Simulation summary

DFT-PBEsol predicts that stishovite (silica) (ε_[110] = +2.4%, uniaxial) (remark: without LO-TO splitting) has a top optical phonon of 904 cm⁻¹. In the lab, unstrained SiO2 (rutile (stishovite), P42/mnm) shows a highest zone-centre phonon of 967 cm⁻¹ (Raman scattering).
GW (G₀W₀@PBE) predicts that Sb2SSeTe [R3m] (-0.75% biaxial strain in the (0001) plane) (remark: doubtful: the step to a band edge, which was taken from another method's bands, may not hold here) has a calculated band gap of 0.31 eV.
PET-OMAD-S (machine-learned potential) predicts that beta-V2N [P-31m] (+0.5% uniaxial strain along [11-20]) has a volume of 10.2 Å³ per atom.
PET-MAD-S 1.6 (machine-learned potential) predicts that CaNi2P2 [I4/mmm] (remark: without LO-TO splitting) has a top optical phonon of 338 cm⁻¹.
DFT-PBEsol predicts that the aluminum indium gallium oxide Al2InGaO6 [R3, No. 146] (+1.6% [11-20] uniaxial strain) has a mean transverse strain of -0.445 %.
DFT-r2SCAN predicts that Nb$_{5}$TaN$_{6}$ [R32] (at 3 GPa) has a density of states within about 0.4 eV of the Fermi level of 0.090 states/eV per atom.
MACE-MPA-0 (machine-learned potential) gives Al$_{2}$ScLaO$_{6}$ [P$\bar{3}$m1] a lowest optical phonon at the zone centre (negative if imaginary) of 106.0 cm⁻¹.
DFT-r2SCAN predicts that ordered In$_{0.75}$Al$_{0.25}$N [C2/m] has a density of 7.626 g/cm³, a mean distance to the nearest neighbour of 2.156 Å, a lattice constant a of 10.04 Å, a lattice constant b of 4.565 Å, a lattice constant c of 9.058 Å and a β of the conventional cell of 116.2 °.
BLYP gives hexagonal molybdenum phosphide (remark: without LO-TO splitting) a top optical phonon of 373 cm⁻¹. Experiment gives it a highest zone-centre phonon of 409 cm⁻¹ (single crystal, Raman at room temperature).
DFT-PBEsol gives Th$_{3}$Ge$_{2}$ [P4/mbm] ((001) plane strained biaxially by -0.75%) (remark: without LO-TO splitting) a top optical phonon of 200 cm⁻¹.
DFT-PBE predicts that Sn$_{2}$CdMgO$_{6}$ [R3] (uniaxial [0001] strain of +4.5%, laterally clamped) has a mean electron mass of 0.21 electron masses.
DFT-PBEsol gives strontium aluminum tantalate [I4/m] a lowest optical phonon at the zone centre (negative if imaginary) of -40.67 cm⁻¹, a mean electronic relative permittivity of 4.404, a long-wavelength refractive index (mean over directions) of 2.099 and a birefringence (extraordinary less ordinary index) of 0.000.
PBE+U gives Rb3PtVO4 [Cmcm] a largest spin moment on one atom of 1.780 μB.
PET-MAD-S 1.6 (machine-learned potential) gives VThB$_{4}$ [Cmmm] a volume of 10.8 Å³ per atom.
DFT-PBEsol gives SnMgNa$_{2}$ [P6$_{3}$/mmc] (uniaxial [0001] strain of +2%, laterally clamped) a mean distance to the nearest neighbour of 3.111 Å, a shortest distance from Mg to its first shell of neighbours of 2.898 Å and a longest distance from Mg to its first shell of neighbours of 2.898 Å.
HSE06@PBE predicts that ordered In$_{0.5}$Ga$_{0.5}$P [P3m1] has a calculated band gap of 1.30 eV. In experiments on In0.5Ga0.5P (phase not stated), the band gap is 1.83 eV (p-type layer in tandem cell).